Simulation summary

| formula | space group | system | method | remark | result | experiment |
|---|---|---|---|---|---|---|
| SbBN2 | P3m1 | - | PET-OMAD-S (machine-learned potential) | - | lowest ω_opt(Γ) (< 0 if imaginary) 168.2 cm^-1 | - |
| AlGa2ScO6 | R3 | ε_[11-20] = -1%, uniaxial | MACE-MPA-0 (machine-learned potential) | - | volume per atom 10 Å^3/atom | - |
| Mn7Co2Fe3 | P-4m2 | - | MACE-MPA-0 (machine-learned potential) | - | bulk elastic modulus 135 GPa | - |
| SnMgO2 | P4mm | - | PBE+D2 | doubtful: it includes the strain energy of another functional's geometry | heat of formation -1.8 eV per atom | - |
| ReMoC2Te2 | P2/m | - | LDA (VWN) | - | theoretical electronic band gap 0.0 eV | - |
| Ti2CdNiO6 | R3 | - | CHGNet 0.3.0 (machine-learned potential) | - | lowest ω_opt(Γ) (< 0 if imaginary) 96.85 cm^-1 | - |
| PdPtSi2 | P2_1/m | ε_[100] = -1%, uniaxial | PET-OMat-S (machine-learned potential) | - | energy relative to the unstrained structure 0.763 meV atom⁻¹; σ (uniaxial, tension positive) -1.635 GPa | - |
| PtSn3Se8 | P-3m1 | +1.6% biaxial (0001) strain at constant perpendicular cell length | r2SCAN+rVV10 | - | average nearest-neighbour interatomic distance 2.683 Å; shortest Sn–neighbor distance in the first coordination shell 2.727 Å; longest Sn bond length in the first coordination shell 2.729 Å | - |
| SnSi4Ge5 | I-4m2 | -1.5% biaxial strain in the (001) plane | GFN1-xTB (tight binding) | - | energy relative to the unstrained structure 3.632 meV atom⁻¹; direction-averaged in-plane stress σip (positive for tension) -1.640 GPa | - |
| GaIn2Sb3 | P3m1 | ε_[0001] = -2%, uniaxial | DFT-PBE | - | average DOS within approximately ±0.2 eV of the Fermi level 0.035 states/eV per atom; energy relative to the unstrained structure 2.923 meV atom⁻¹; σ (uniaxial, tension positive) -1.333 GPa | - |
| BiAgCl4 | C2/m | - | PBE+D3(BJ) | - | conduction-band effective mass 0.76 m_0 | - |
| CoNiO2 | R-3m | +1.5% uniaxial strain along [0001], other dimensions held | PET-OMat-S (machine-learned potential) | - | energy relative to the unstrained structure 1.870 meV atom⁻¹; σ (uniaxial, tension positive) 4.160 GPa | - |
| Hf3Ti3N4O6 | Cm | +1.2% biaxial strain in the (001) plane | SevenNet-l3i5+D3(BJ) (machine-learned potential) | - | volume per atom 13 Å^3/atom | - |
| hcp lanthanum metal | P6_3/mmc | ε_biax = -0.8% in the (0001) plane | DFT (LDA) | - | average DOS within approximately ±0.2 eV of the Fermi level 1.756 states/eV per atom; Fermi velocity averaged over the Fermi surface 3.884 10⁵ m/s; energy relative to the unstrained structure 0.679 meV atom⁻¹; direction-averaged in-plane stress σip (positive for tension) -0.435 GPa | - |
| gallium monosulfide | R-3m | - | GW (G0W0@PBE) | - | theoretical direct gap Eg,dir 2.503 eV | GaS (3-layer polytype, R-3m): band gap 2.55 eV (film, room-temperature photoluminescence) |
| WSeTe | - | sheet | DFT-HSE06 | doubtful | electron affinity χ 3.7 eV | - |
| TaHfC2 | R-3m | - | DFT-r2SCAN | - | volume per atom 12 Å^3/atom | - |
| AlB3N3P | Cm | -1.5% uniaxial strain along [001] | DFT (LDA) | - | unit cell dimension a 19.84 Å; lattice parameter b 2.676 Å; cell length c 5.099 Å; theoretical density 3.329 g/cm3; average nearest-neighbour interatomic distance 1.623 Å; shortest N–neighbor distance in the first coordination shell 1.486 Å | - |
| SnAgNi2 | Fm-3m | ε_biax = +0.8% in the (111) plane | PET-OMat-S (machine-learned potential) | - | volume per atom 15 Å^3/atom | - |
| BiTiSr2O6 | P4/mmm | - | SevenNet-0 (machine-learned potential) | - | arithmetic mean of the Voigt and Reuss shear moduli 68.90 GPa; isotropic Young's modulus in the Voigt–Reuss–Hill (VRH) scheme 177.0 GPa; elastic tensor component C11 226.0 GPa; elastic tensor component C12 105.9 GPa; elastic tensor component C13 76.04 GPa; elastic tensor component C33 264.3 GPa | - |
| rock-salt titanium(III) nitride | Fm-3m | ε_biax = -1.5% in the (001) plane | MEAM (force field) | without LO-TO splitting | highest optical phonon frequency at Γ 501 cm^-1 | - |
| silicon(IV) oxide | Ima2 | under an applied pressure of 16 GPa | DFT (LDA) | - | theoretical direct gap Eg,dir 5.673 eV | SiO2 (P42/mnm) at ambient pressure: optical gap 8.75 eV (single crystal, 290 K, optical absorption threshold) |
| ordered CaZr0.5Ti0.5O3 | P4/mmm | - | DFT-PBE | - | theoretical direct gap Eg,dir 1.912 eV | - |
| HfRu2IrO8 | Pmmm | - | DFT-PBE | - | volume per atom 11 Å^3/atom | - |